According to DFT (LDA), bcc Fe [Im-3m] has a density of electronic states g(E) within roughly 0.2 eV on either side of the Fermi level of 1.044 states/eV per atom, an average Fermi velocity of 4.201 10⁵ m/s, a spin polarisation near the Fermi level of 29.95 %, a Voigt–Reuss–Hill shear modulus of 118.7 GPa, an isotropic Young's modulus in the Voigt–Reuss–Hill (VRH) scheme of 308.2 GPa and a C11 of 362.7 GPa. Experiment gives Fe (Im-3m) a shear modulus of 82.2 GPa (averaged from the elastic constants by Kröner's method, at room temperature, by resonant ultrasound spectroscopy, on a single crystal), a Young's modulus of 210 GPa (α, 293 K) and a C11 of 237 GPa (α, single crystal). According to DFT-PBE, Si3Ge2Sn [No. 156] (under uniaxial strain of +1% in the [1-100] direction) has a unit-cell edge length a of 4.086 angstrom, a lattice parameter c of 10.00 angstrom, a density ρ of 4.025 g/cm³, an average nearest-neighbor distance ⟨d_NN⟩ of 2.452 angstrom, a shortest Ge–neighbor distance in the first coordination shell of 2.404 angstrom and a maximum first-shell Ge–neighbour separation r_max of 2.580 angstrom.